With vdW-DF3-opt2, we obtain for ordered BeS₀.₅Se₀.₅ (P4̄m2) (+2% biaxial strain in the (100) plane) a strain energy of 7.006 meV/atom and a mean in-plane normal stress in the tension-positive convention of 3.740 GPa.

Calculations on Ti₂GeSi₂ (Immm) with PET-OMat-S (machine-learned potential) (remark: without LO-TO splitting) yield a top zone-centre optical mode of 446 cm-1.

Calculations on Sr₂CuO₃ (Immm) (+1% uniaxial strain along [001]) with PBEsol yield an average DOS within approximately ±0.2 eV of the Fermi level of 0.118 states/eV per atom, a strain energy of 0.793 meV/atom and an applied uniaxial stress (σ > 0 for tension) of 1.762 GPa.

Calculations on Y₃AlO (Pm3̄m) with HISS yield a V/N of 20.9 Å^3/atom.

Calculations on Hg2MgZn3S4Se2 (Pm) with r²SCAN yield a V/N of 23.1 Å^3/atom.

With r²SCAN, we obtain for Pd₂In₃ (P3̄m1) (-1.6% biaxial strain in the (0001) plane) a density of 9.445 g/cm³, a nearest-neighbor distance averaged over all atoms of 2.744 angstrom and a d_max from In to its first coordination shell of 3.274 angstrom.

Calculations on LaAuO2 (R-3m) with vdW-DF-C09 yield a V/N of 19.2 Å^3/atom.

With HSE06, we obtain for W2CuAl5 (P4/mmm) (remark: doubtful: it includes the strain energy of another functional's geometry) a formation enthalpy of -0.17 eV atom⁻¹.

Calculations on Sr₂CdPbS₄ (P2/m) with PBEsol yield a lowest Γ-point phonon frequency excluding acoustic modes (imaginary reported as negative) of 46.36 cm-1, an average ε∞ of 6.991 and a static refractive index n(0) averaged over directions of 2.644.

Calculations on SnPbSi₂O₈ (P2/m) with LDA yield an effective mass of electrons of 0.27 m₀.

Calculations on Hf₂GaN (Cm) with PBEsol yield an average DOS within approximately ±0.4 eV of the Fermi level of 0.336 states/eV per atom.

With SevenNet-l3i5 (machine-learned potential), we obtain for ZrV₄W (F4̄3m) a single-crystal elastic constant C11 of 198.1 GPa, a single-crystal elastic constant C12 of 175.9 GPa and a single-crystal elastic constant C44 of -23.47 GPa.

With OFR2, we obtain for beta-GeTe a V/N of 25.8 Å^3/atom. In the lab, it shows a volume of 27.27 Å³/atom (diffraction).

With MACE-MPA-0 (machine-learned potential), we obtain for BaRuN (P42/mmc) a G_VRH of 24.65 GPa, a polycrystalline Young's modulus (Hill) of 65.17 GPa, a single-crystal elastic constant C11 of 161.4 GPa, a single-crystal elastic constant C12 of 33.19 GPa, a single-crystal elastic constant C13 of 33.95 GPa and a single-crystal elastic constant C33 of 68.17 GPa.

Calculations on V₃NbRu₂ (P4/mmm) with PBEsol yield a formation enthalpy of -0.19 eV atom⁻¹.

Calculations on Ti₃Ir₂PdAl₃ (P6̄2m) with r²SCAN yield a formation enthalpy of -0.89 eV atom⁻¹.

With PBEsol, we obtain for ScGeO (P4/nmm) (remark: doubtful) an average DOS within approximately ±0.2 eV of the Fermi level of 0.373 states/eV per atom.

With PET-OMAD-S (machine-learned potential), we obtain for BiGaS₃ (P2₁/m) a formation enthalpy of -0.51 eV atom⁻¹.

With TM, we obtain for Zr₆HfAl (P6̄m2) a V/N of 21.9 Å^3/atom.

Calculations on NaRbTe (F4̄3m) with PBEsol yield an effective mass of electrons of 0.26 m₀.

With WC, we obtain for YAg₂Si₂ (I4/mmm) a calculated band gap of 0.00 eV.

With GLLB-SC, we obtain for NaPtPS₄ (I4/mcm) (at 0.5 GPa) a calculated band gap of 2.50 eV.

With r²SCAN, we obtain for Ta₂Se₃ (P2₁/m) (-1% biaxial strain in the (010) plane) (remark: without LO-TO splitting) a top zone-centre optical mode of 283 cm-1.

Calculations on MgCuZn₂ (I4/mmm) with PBEsol yield an average DOS within approximately ±0.2 eV of the Fermi level of 0.250 states/eV per atom, a Fermi velocity averaged over the Fermi surface of 10.29 10⁵ m/s, a G_VRH of 25.48 GPa, a polycrystalline Young's modulus (Hill) of 69.57 GPa, a single-crystal elastic constant C11 of 103.7 GPa and a single-crystal elastic constant C12 of 78.98 GPa.

With r²SCAN, we obtain for SrCu₂Ga₃ (P6/mmm) a V/N of 17.5 Å^3/atom.

With r2SCAN+D3(BJ), we obtain for AsF₃ (Ama2) a V/N of 16.5 Å^3/atom.

Calculations on NbRh2Al (Fm-3m) with PBEsol yield a V/N of 14.7 Å^3/atom.

Calculations on HgMg₃TeSe₃ (Amm2) with TM yield a V/N of 28.2 Å^3/atom.

With PBEsol, we obtain for RbAlSe₂ (I4/mcm) (remark: without LO-TO splitting) a top zone-centre optical mode of 395 cm-1.

Calculations on CdZnPb₂As₄ (I4̄) with HSE06 yield an average DOS within approximately ±0.2 eV of the Fermi level of 0.015 states/eV per atom.

Calculations on Sn₃PbF₄Br₄ (Cm) with r2SCAN+rVV10 yield a hole effective mass mh* harmonically averaged over directions of 0.905 m₀, a highest zone-center phonon frequency of the computed cell of 348.5 cm-1 and an energy relative to the composition-weighted average of SnFBr and PbFBr in their P21/m forms of 0.492 meV/atom.

With HSE06, we obtain for B2 MgAg an average DOS within approximately ±0.4 eV of the Fermi level of 0.288 states/eV per atom.